Computed values

Task: estimate the DFT (LDA) result for Pb$_3$CdTe$_2$Se$_2$ [Cm, #8] (1 + 1 superlattice).
Answer: volume 28 Å³ per atom

Task: estimate the DFT-PBEsol result for LiCdB$_2$ [P$\bar{6}$m2, #187] (1 + 1 superlattice).
Answer: volume 12 Å³ per atom

Task: estimate the DFT-PBEsol result for Sn [P63/mmc].
Answer: volume 26 Å³ per atom
In the lab, Sn (I41/amd) shows a volume of 27.05 Å³/atom (diffraction).

Task: estimate the MACE-MPA-0 (machine-learned potential) result for ordered Al$_{0.5}$Ga$_{0.5}$B$_2$N$_3$ [Pm, #6] (1 + 1 superlattice).
Answer: volume 8 Å³ per atom

Q: What does DFT-r2SCAN give for AlGaSb2 [P3m1] (2 + 2 superlattice)?
A: The volume is 29 Å³ per atom.

Task: estimate the SevenNet-l3i5 (machine-learned potential) result for YCu$_2$SiGe [I4mm, #107].
Answer: volume 16 Å³ per atom

Task: estimate the DFT-PBE result for Zr$_2$NbNiSi$_4$ [Pm, #6].
Answer: volume 16 Å³ per atom

Q: What does PET-OMat-S (machine-learned potential) give for ordered InAl$_{0.5}$Ga$_{0.5}$NAs [Pmm2, #25] (1 + 1 superlattice)?
A: The volume is 19 Å³ per atom.

Task: estimate the CHGNet 0.3.0+D3(BJ) (machine-learned potential) result for W2SSe3 [P3m1].
Answer: volume 19 Å³ per atom

Task: estimate the DFT-PBE result for ScVAlAs [Pm, #6].
Answer: volume 17 Å³ per atom

Task: estimate the DFT-PBEsol result for Li2Mg2BiAs [Pmm2] (3 + 3 superlattice).
Answer: volume 20 Å³ per atom

Q: What does DFT-PBEsol give for ordered In$_{0.5}$Al$_{0.5}$N [Cm, #8]?
A: The volume is 13 Å³ per atom.

Task: estimate the WC result for Al.
Answer: volume 16 Å³ per atom
In the lab, it shows a volume of 16.41 Å³/atom (diffraction).

Q: What does DFT (LDA) give for TiMoSSe2Te [Pm] (2 + 2 superlattice)?
A: The volume is 21 Å³ per atom.

Q: What does DFT-PBEsol give for HfVO$_4$ [Cmmm, #65] (1 + 1 superlattice)?
A: The volume is 11 Å³ per atom.

Task: estimate the MACE-MPA-0+D3(BJ) (machine-learned potential) result for ordered K$_{0.5}$Na$_{0.5}$LiTe [Pmma, #51] (1 + 1 superlattice).
Answer: volume 26 Å³ per atom

Q: What does DFT-PBE give for CuNiInSb [Pm, #6] (1 + 1 superlattice)?
A: The volume is 18 Å³ per atom.

Task: estimate the LAK result for GaP.
Answer: volume 21 Å³ per atom
In experiments on it, the volume is 20.24 Å³/atom (diffraction).

Task: estimate the rigid-ion Morse (force field) result for anatase-type SnO2 [I41/amd].
Answer: volume 13 Å³ per atom
In the lab, SnO2 (P42/mnm) shows a volume of 11.92 Å³/atom (diffraction).

Q: What does MACE-MPA-0 (machine-learned potential) give for In2Ga2P2SbAs [Pmm2] (2 + 2 superlattice)?
A: The volume is 27 Å³ per atom.

Q: What does DFT-r2SCAN give for SnTe [R3m, #160]?
A: The volume is 33 Å³ per atom.
Measurements on SnTe (Fm-3m) find a volume of 31.55 Å³/atom (diffraction).

Task: estimate the SevenNet-l3i5 (machine-learned potential) result for ScInGa$_2$O$_6$ [R3, #146] (2 + 2 superlattice).
Answer: volume 11 Å³ per atom

Q: What does SevenNet-0 (machine-learned potential) give for TaNbCS [Imm2, #44]?
A: The volume is 14 Å³ per atom.

Task: estimate the MACE-MPA-0+D3(BJ) (machine-learned potential) result for ordered InAl$_{0.5}$Ga$_{0.5}$O$_3$ [P$\bar{6}$m2, #187] (1 + 1 superlattice).
Answer: volume 11 Å³ per atom